DFT results

According to PET-OMAD-S (machine-learned potential), Ca₂SnPbAsP (space group Pm, monoclinic) (2/2 SL) has a ΔH_f of -0.7 eV per atom.
According to BLYP, Re₂AlGaSi₂ (space group P2₁/m, monoclinic) (2/2 SL) has a ΔH_f of -0.2 eV per atom.
According to r2SCAN meta-GGA, NaSrHgBi (space group F-43m) has a ΔH_f of -0.7 eV per atom.
At the DFT (PBEsol) level, Nb₆TlIn (space group Pm-3, cubic) (1/1 SL) shows a ΔH_f of 0.1 eV per atom.
According to DFT (PBEsol), indium monosulfide (space group Fm-3m, cubic) has a ΔH_f of -0.5 eV per atom. As measured, InS (Pnnm) has a formation enthalpy of -138.1 kJ/mol (298.15 K).
At the rSCAN level, HfScRu (space group Pmmm) (1 + 1 superlattice) (remark: doubtful: it includes the strain energy of another functional's geometry) shows a ΔH_f of -0.5 eV per atom.
At the r2SCAN meta-GGA level, Fe₃CuSb₄Te₄ (space group Pm, monoclinic) (remark: not the ground state) shows a ΔH_f of 0.1 eV per atom.
At the MACE-MPA-0 (machine-learned potential) level, TaMoC2 (space group P-6m2) (1 + 1 superlattice) shows a ΔH_f of -0.2 eV per atom.
At the HSE06 hybrid DFT level, Al₂SbAs (space group Cmmm, orthorhombic) (1/1 SL) shows a ΔH_f of -0.4 eV per atom.
According to DFT-LDA, barium digermanide (space group P-3m1, trigonal) (remark: doubtful: it includes the strain energy of another functional's geometry) has a ΔH_f of -0.6 eV per atom.
At the DFT (PBEsol) level, Hf₆Ge₂N (space group P-31m, trigonal) shows a ΔH_f of -0.5 eV per atom.
According to rev-vdW-DF2, YRh (space group P6₃/mmc, hexagonal) (remark: doubtful: it includes the strain energy of another functional's geometry) has a ΔH_f of -0.8 eV per atom. Measurements on YRh (Pm-3m) find a formation enthalpy of -152 kJ/mol.
At the r2SCAN meta-GGA level, NbCu₂Al (space group P4/mmm, tetragonal) shows a ΔH_f of -0.1 eV per atom.
According to DFT-LDA, ZrTaNbMoS₈ (space group Pm, monoclinic) (2/2 SL) (remark: doubtful: it includes the strain energy of another functional's geometry) has a ΔH_f of -1.4 eV per atom.
At the PET-MAD-S 1.6+D3(BJ) (machine-learned potential) level, SrZnPF (space group P4/nmm) shows a ΔH_f of -2.2 eV per atom.
According to HSE06 hybrid DFT, SrMg₂CuIn (space group I4mm, tetragonal) (remark: doubtful: it includes the strain energy of another functional's geometry) has a ΔH_f of -0.2 eV per atom.
According to PET-OMat-S (machine-learned potential), Au₂Ga (space group Pnma, orthorhombic) has a ΔH_f of -0.1 eV per atom.
According to mBEEF, YSiGe (space group I-4m2, tetragonal) (1/1 SL) (remark: doubtful: it includes the strain energy of another functional's geometry) has a ΔH_f of -0.5 eV per atom.
According to PET-OMat-S (machine-learned potential), Ti₂CuZn₃ (space group R-3m, rhombohedral) has a ΔH_f of -0.2 eV per atom.
According to RPA@r²SCAN, Cd₂HfAlPd₄ (space group P4/mmm, tetragonal) (1/1 SL) has a ΔH_f of -0.6 eV per atom.
According to DFT (PBEsol), SnGeS₄ (space group I-4, tetragonal) (1/1 SL) has a ΔH_f of -0.3 eV per atom.
According to DFT-LDA, Pb4Cd2Se3S3 (space group Pmmn) (2 + 2 superlattice) (remark: doubtful: it includes the strain energy of another functional's geometry) has a ΔH_f of -0.6 eV per atom.
At the DFT-LDA level, ZnHg₂SSe₂ (space group Cmc2₁, orthorhombic) (remark: doubtful: it includes the strain energy of another functional's geometry) shows a ΔH_f of -0.4 eV per atom.
At the SCAN level, 1T-germanium disulfide (remark: doubtful: it includes the strain energy of another functional's geometry) shows a ΔH_f of -0.3 eV per atom. Measurements on GeS2 (phase not stated) find a formation enthalpy of -125.4 kJ/mol (298 K).
At the HSE06 hybrid DFT level, chalcopyrite zinc tin arsenide shows a ΔH_f of -0.3 eV per atom. In the lab, it shows a formation enthalpy of -58.6 kJ/mol.
According to SCAN+rVV10, Zn₂Sn₂PBi₂Sb (space group P1, triclinic) (remark: doubtful: it includes the strain energy of another functional's geometry) has a ΔH_f of 0.0 eV per atom.
At the MS-B86bl level, Ag₄SiGeS₂Te₄ (space group Cm, monoclinic) (2/2 SL) (remark: doubtful: it includes the strain energy of another functional's geometry) shows a ΔH_f of -0.1 eV per atom.
According to DFT (PBEsol), Pd₃Ag₂Sb (space group Cmmm, orthorhombic) (remark: doubtful: it relaxed to a cell whose proportions differ from the given one's by over 8%) has a ΔH_f of -0.2 eV per atom.
According to MS2, WV₄ (space group I4/m, tetragonal) (remark: doubtful: it includes the strain energy of another functional's geometry) has a ΔH_f of 0.0 eV per atom.
According to r2SCAN meta-GGA, CrMnAs₂ (space group Pmn2₁, orthorhombic) (remark: doubtful: it includes the strain energy of another functional's geometry) has a ΔH_f of -0.2 eV per atom.
At the WC level, ScNi4Zn (space group F-43m) (remark: doubtful: it includes the strain energy of another functional's geometry) shows a ΔH_f of -0.4 eV per atom.
According to SevenNet-0 (machine-learned potential), Ti₄AlGaO₂ (space group P-3m1, trigonal) (2/2 SL) has a ΔH_f of -1.4 eV per atom.